Formula, Space group, Method, Volume per atom [Å^3/atom], experiment
CaCd2Sb2 (calcium cadmium antimonide), P-3m1, PBE, 30, volume 28.44 Å³/atom (diffraction)